Calculated properties

DFT-LDA gives orthorhombic K4Nb6O17 (Pna21, no. 33) a V/N of 14.8 Å³/atom. In experiments on it, the volume is 15.55 Å³/atom (diffraction).
evGW0 predicts that Na3WO4Cl (P4/nmm) (on the r2SCAN structure) has a computed direct gap E_g^dir of 8.11 eV.
optB88-vdW gives hexagonal CeCo3B2 (P6/mmm, no. 191) a V/N of 11.1 Å³/atom. When it is measured, the volume is 11.23 Å³/atom (diffraction).
BEEF-vdW gives L12 FePt3 a V/N of 15.2 Å³/atom. As measured, it has a volume of 14.42 Å³/atom (diffraction).
HSE06+D3 gives K2EuGeSe5 (P21/c) an a-axis length of 11.591 Å, a b-axis length of 9.766 Å, a lattice parameter c of 8.728 Å and a crystallographic angle β of 91.38 deg.
r2SCANh gives Nd2Zr2O7 (Fd-3m) (remark: the highest polar mode's) a transverse optical phonon frequency at the Γ point of 505 1/cm.
r2SCAN+rVV10 gives Ruddlesden-Popper Sr2TiO4 (I4/mmm) (remark: the highest of several in any direction) an ω_LO(Γ) of 742 1/cm.
vdW-DF2 predicts that hexagonal Ti5Si3 has a Ti spin moment of 0.00 Bohr magnetons.
MS2 gives Zr2SnC MAX phase (P63/mmc, no. 194) a formation energy of -0.87 eV per atom.
DFT (PBEsol) gives zircon-type TmPO4 a compression modulus of 159 GPa. In experiments on TmPO4 (I41/amd), the bulk modulus is 135 GPa (zircon, high-pressure powder XRD).
MS2 predicts that monoclinic Na2CdGe2S6 (Cc, no. 9) has an a-axis length of 7.346 Å, a b-axis length of 12.650 Å, a lattice parameter c of 11.591 Å and a crystallographic angle β of 98.53 deg.
r2SCAN+rVV10 predicts that orthorhombic Cs2CdGe3S8 (P212121, no. 19) has a cohesive energy E_coh of 3.67 eV per atom.
r2SCAN0 gives monoclinic PbCu2O2 (C2/c, no. 15) (r2SCAN-optimized structure) a computed VBM–CBM gap of 2.48 eV. As measured, PbCu2O2 (C2/c) has a band gap of 1.7 eV (powder, optical measurement).
HSE06+D3 predicts that chalcopyrite ZnGeAs2 has an isotropic modulus of rigidity of 45.3 GPa, an orientation-averaged Young's modulus of 114 GPa, a Poisson's ratio of a randomly oriented polycrystal of 0.254, an elastic constant C11 of 118 GPa, an elastic constant C12 of 55.7 GPa and an elastic constant C13 of 57.2 GPa.
DFT (PBEsol) predicts that AlO(OH) (Pmn21) has a compression modulus of 177 GPa. In the lab, it shows a bulk modulus of 152 GPa (powder, static compression).
r2SCANh predicts that wurtzite BeO (P63mc) has a characteristic Debye temperature Θ of 1294 K. Experimentally, BeO (P63mc) has a Debye temperature of 1173 K (approximate).